First-principles data

Compound, Space group, System, Method, Cell volume per atom [Å^3/atom], experiment
GeSi₂N₄, Pm, -1.2% equibiaxial strain in (100), GFN1-xTB (tight binding), 11.6, -
ordered Ge₁.₅Si₁.₅N₄, R3, -1% equibiaxial strain in (101̄0), PET-OMat-S (machine-learned potential), 10.5, -
hexagonal lithium antimonide, P6₃/mmc, -, MACE-MPA-0 (machine-learned potential), 19.6, volume = 19.88 Å³/atom (diffraction)
MoTiSe3Te, P21/m, +0.5% uniaxial strain along [100], DFT (LDA), 21.0, -